crystal  space group  system  method  remark  result  experimental value
nickel hafnium antimonide Ni2HfSb  P63/mmc, No. 194  -  r2SCAN meta-GGA  -  bulk modulus B 165 GPa  -
lithium barium nitride LiBaN  P42/mmc, No. 131  -  r2SCAN meta-GGA  -  ρ 4.25 g/cm3; formation energy with respect to competing phases 55 meV/atom; cohesion energy 3.29 eV/atom  -
Fe2TiO5  P-1  elements: metals  r2SCAN meta-GGA  -  lowest formation energy of an AB + BA antisite defect pair -0.26 eV  -
Pb3Te2Br2  R-3m, No. 166  -  r2SCAN+rVV10  -  magnetization M 0.00 μ_B/atom  -
SrLaMgRuO6  P21, No. 4  -  HSE06 hybrid DFT  -  theoretical smallest direct band-gap energy Eg,dir 2.59 eV  -
Pb7Ga16CrTe16Se16  C2, No. 5  -  HSEsol  -  ΔHf -0.53 eV/atom  -
Nb2GeC MAX phase  P63/mmc, No. 194  point defect v_C^{0}  r2SCAN meta-GGA  -  vacancy-induced change in total magnetic moment 0.00 Bohr magnetons  -
Ba2CaMoO6  Fm-3m  -  r2SCAN+rVV10  -  bulk modulus B 128 GPa  -
intermetallic Y3Pd2Ag3 (113)  Cmcm, No. 63  -  r2SCAN+rVV10  -  electron work function 3.78 eV  -
intermetallic KAg5Cd7  Imm2, No. 44  -  r2SCAN meta-GGA  -  bulk modulus B 62 GPa  -
neodymium nickel germanide NdNiGe3  Cmmm, No. 65  -  r2SCAN meta-GGA  -  ΔHf -0.63 eV/atom  -
cadmium zinc sulfide CdZn2S3  Cmc21, No. 36  (310) slab  r2SCAN+rVV10  -  surface energy γ 0.60 J/m2  -
Ca7NbSi2N9  P-1, No. 2  -  r2SCAN meta-GGA  -  magnetization M 0.00 μ_B/atom  -
magnesium gallium telluride MgGa2Te4  I-4, No. 82  -  HSE06 hybrid DFT  -  theoretical smallest direct band-gap energy Eg,dir 2.44 eV; theoretical SOC-corrected band gap 1.88 eV  -
Sr3Cu2Sc2O5S2  I4/mmm, No. 139  -  HSE06 hybrid DFT  -  theoretical E_gap 3.11 eV  optical gap = 3.1 eV (at an unstated temperature)
titanium tantalum nitride Ti4TaN4  I4/m, No. 87  point defect F_i  r2SCAN meta-GGA  -  M_tot(host cell + one F atom) − M_tot(host cell) 0.00 Bohr magnetons  -
Ca2ZnAsN (11-2)  P21/m, No. 11  -  r2SCAN meta-GGA  -  surface energy γ 0.75 J/m2  -
Ta2AlC MAX phase (0001)  P63/mmc, No. 194  -  BEEF-vdW, on RPBE's structures  -  E_ads(H) from BEEF-vdW -1.07 eV  -
GeMoO2  Cmce, No. 64  -  vdW-DF-cx  -  ρ 6.36 g/cm3; formation energy with respect to competing phases 396 meV/atom; density of states at the Fermi level 0.25 per eV per atom  -
SrAu2Bi4  P42/mnm  (210) surface  r2SCAN+rVV10  perhaps lowered by a distortion  surface energy γ 0.51 J/m2  -
niobium selenide Nb2Se  P4/nmm, No. 129  -  r2SCAN+rVV10  -  area-weighted mean surface energy from the Wulff construction 0.636 J/m2; surface area fraction of the dominant form on the equilibrium crystal shape 70 %; ECS flatness 5.37; elongation of the equilibrium crystal shape 1; sphericity of the equilibrium crystal shape 0.61; 5 nm particle formation energy -0.481 eV/atom  -
fluorite-type CoSi2  -  -  r2SCAN meta-GGA  -  ρ 5.09 g/cm3; cohesion energy 5.09 eV/atom; density of states at the Fermi level 0.318 per eV per atom  density = 4.94 g/cm³ (cubic, theoretical density), cohesive energy = 341.1 kcal/mol, or 4.931 eV per atom (latent heat of sublimation)
intermetallic Zr6NiGa2 (21-30)  P-62m, No. 189  -  r2SCAN meta-GGA  -  surface energy γ 1.84 J/m2  -
Li2Ta4O11  R-3c  -  r2SCAN+rVV10  -  ΔHf -3.01 eV/atom  -
Ba5O4  I4/m  -  r2SCAN+rVV10  -  shear modulus 30 GPa; Young's modulus (Y) 75 GPa  -
intermetallic Sm2Fe15Co2  Cm, No. 8  -  r2SCAN meta-GGA  4f moments left out  magnetization M 2.19 μ_B/atom  -
khatyrkite (CuAl2)  -  point defect S_i  r2SCAN meta-GGA  -  binding energy of a single interstitial S atom -0.14 eV; relaxation volume of one S interstitial 24.3 Å3; M_tot(host cell + one S atom) − M_tot(host cell) 0.00 Bohr magnetons  -
thulium silver telluride TmAgTe2  P-3m1, No. 164  (0001) slab  r2SCAN+rVV10  -  surface energy γ 0.55 J/m2  -
Ba2As2S5  Pca21, No. 29  -  the study of doping limits (r2SCAN+rVV10, against HSE06's band edges)  -  n-type Fermi-level limit below EC 0.15 eV; E_pin(p-type) − E_VBM -0.15 eV; lower of the two doping limits, each measured into the gap from its band edge -0.15 eV  -
zirconium nickel silicide ZrNi3Si2  C2/m, No. 12  (100) slab  r2SCAN meta-GGA  on the first side of (100), O next to Zr, H to Ni and Zr  r2SCAN E_act for H2O_ads dissociation 0.38 eV; r²SCAN transition state energy for dissociative chemisorption of H2O -0.779 eV  -
Magnéli phase V6O11  -  -  a learned potential, on slabs that it relaxed and DFT didn't  -  area-weighted surface energy of the Wulff shape (MLIP-relaxed slabs, no DFT relaxation) 1.193 J/m2; area fraction of the dominant facet family in the Wulff shape (MLIP-relaxed slabs, no DFT relaxation) 21 %; equilibrium morphology flatness from MLFF-optimised slabs without DFT re-optimisation 1.07; elongation of the equilibrium crystal shape from slabs relaxed with a machine-learned potential rather than DFT 1.29; sphericity of the equilibrium crystal shape from slabs relaxed with a machine-learning potential rather than DFT 0.92  -
barium tungsten nitride Ba2W2N5  C2/m, No. 12  -  r2SCAN meta-GGA  -  bulk modulus B 104 GPa  -